Calculated properties

Formula; Space group; System; Theory; Remark; Result; lab value
Ti4NbN5; R-3m; -; r2SCAN; -; "shear modulus 187 GPa; Young's modulus 465 GPa"; -
Na3Li(CN2)2; R-3; (0001) surface; r2SCAN; -; ionization potential 3.99 eV; -
SnAlSbTe; No. 160; -; r²SCAN+rVV10; -; net moment 0.00 μB per atom; -
Mg₆GeN₂Se; No. 225; -; r2SCAN; -; "density 3.58 g/cm³; energy above competing phases 38 meV/atom; cohesive energy 3.45 eV/atom"; -
BeAlAsTe; R3m; (11-20) surface; r2SCAN; -; ionization potential 5.55 eV; -
ScW2C3; C2/m; -; r2SCAN; -; "shear modulus 216 GPa; Young's modulus 527 GPa"; -
HfLu₄Ge₂O₁₂; No. 12; temperature: 300; Boltzmann equation in PET-MAD, on a structure that the potential relaxed and DFT didn't; -; "share of the lattice thermal conductivity that is tunnelling between modes at 300 K by the Boltzmann equation in a learned potential 3.96 %; share of the heat-carrying phonons' scattering that is by four-phonon collisions at 300 K by the Boltzmann equation in a learned potential 3.5 %; free path beyond which half of the heat is carried at 300 K by the Boltzmann equation in a learned potential 71.9 nm; lattice thermal conductivity along a at 300 K by the Boltzmann equation in a learned potential 12.10 W/(m K); lattice thermal conductivity along b at 300 K by the Boltzmann equation in a learned potential 11.98 W/(m K); lattice thermal conductivity along c at 300 K by the Boltzmann equation in a learned potential 9.87 W/(m K)"; -
BiLa₂O₂; No. 139; wavelength: 633, thickness: 10; PBEsol, for the best-conducting or the mean polarisation; -; energy of the lowest plasmon for the best-conducting or the mean polarisation 1.85 eV; -
HgCa₂Sb₂; No. 36; -; r²SCAN+rVV10; -; energy of formation -0.89 eV per atom; -
Zn2Pt2SnO8; Pnnm; -; HSEsol; -; volume 11.0 Å³ per atom; -
orange HgI₂; No. 137; -; r²SCAN+rVV10; -; energy of formation -0.33 eV per atom; HgI2 (coccinite, P42/nmc): formation enthalpy = -25.2 kcal/mol (red form)
BiSbTe₂Se₂; No. 8; -; r²SCAN+rVV10; -; "barrier to sliding 2.47 meV/Å²; barrier to sliding, at the harder gap if there are two 2.86 meV/Å²"; -
rhombohedral Nb₂PbO₆; No. 160; -; r²SCANh; -; "calculated least direct gap 3.95 eV; calculated band gap with spin-orbit coupling 3.88 eV; density 6.59 g/cm³; energy above competing phases 7 meV/atom"; density = 6.48 g/cm³ (changbaiite)
LaAg2Ti2NbO9; Fmmm; -; r²SCANh; -; calculated band gap 2.67 eV; -
Pt₃La₈Te₅; No. 166; (01-12) surface; r2SCAN; -; surface energy 0.54 J/m²; -
AlGa₁₂InN₁₄; No. 25; temperature: 300, bands: hse06, doping: 19; r²SCAN's bands fitted to HSE06's (with spin-orbit coupling); -; band gap of the bands used, in HSE06 with spin-orbit coupling, negative for an overlap 2.54 eV; -
InLiTe₂; No. 26; -; r²SCAN+rVV10; -; "density 4.79 g/cm³; energy above competing phases 6 meV/atom; cohesive energy 3.06 eV/atom"; InLiTe2 (tetragonal, I-42d): density = 4.87 g/cm³
ScH₃; No. 225; -; r2SCAN; -; "density 2.98 g/cm³; energy above competing phases 114 meV/atom; cohesive energy 3.25 eV/atom; states at Fermi level 0.19 per eV per atom"; -
SO₂Cl₂; No. 43; (1 1 0) surface; r²SCAN+rVV10; -; surface energy 0.11 J/m²; -
Ta₂SnO₆; No. 8; -; HSE06; -; calculated band gap 3.51 eV; -
Lu₃SbTe₂; No. 164; -; r2SCAN; -; "root-mean-square Fermi velocity 5.37 10⁵ m/s; plasma frequency along a 3.62 eV; plasma frequency along b 3.62 eV; plasma frequency along c 2.50 eV"; -
AlN; No. 216; temperature: 300; r²SCAN+rVV10; -; lattice thermal conductivity along c at 300 K by the Boltzmann equation in r2SCAN 321.45 W/(m K); AlN (P63mc): thermal conductivity = 2.5 W/(cm K), or 250 W/(m K) (single crystal, 300 K, grown by sublimation)
Ta2O3F3; R-3m; -; r2SCAN; -; volume 15.5 Å³ per atom; -
Be₃CdTe₄; No. 121; (1 0 2) surface; r2SCAN; -; ionization potential 5.56 eV; -
ZnNi₅Fe₄; No. 83; -; PBEsol; -; "phonon-limited resistivity at 300 K along the best direction 3.77 μΩ cm; mean spin polarisation of a current that phonons alone scatter 88 %; size of the mean spin polarisation of a current that phonons alone scatter 88 %; largest spin polarisation along any direction of a current that phonons alone scatter 93 %"; -
NOPF₆; No. 19; -; r²SCAN+rVV10; -; bulk modulus 23 GPa; -
CdO; No. 225; -; r²SCAN+rVV10; -; "density 8.28 g/cm³; cohesive energy 3.40 eV/atom"; density = 8150 kg/m³ (cubic, 298 K), cohesive energy = 3.2 eV per atom (rocksalt)
Mo₂SiSe₂S₄; No. 14; -; r²SCAN+rVV10; -; net moment 0.00 μB per atom; -
KRhTe2; R-3m; carriers: electrons; a thermal average over PBEsol's bands (fitted to HSE06's, with spin-orbit coupling); -; electrons' conductivity mass on HSE06's bands 0.276 mₑ; -
Zr₃N₄; No. 62; -; HSE06; -; volume 12.3 Å³ per atom; Zr3N4 (I-43d): volume = 10.94 Å³/atom (diffraction)
TaDyON₂; No. 33; -; r2SCAN; -; energy of formation -2.25 eV per atom; -
Cu2BeSnTe4; I-4; (123) surface; r²SCAN+rVV10; may be polar; surface energy 0.56 J/m²; -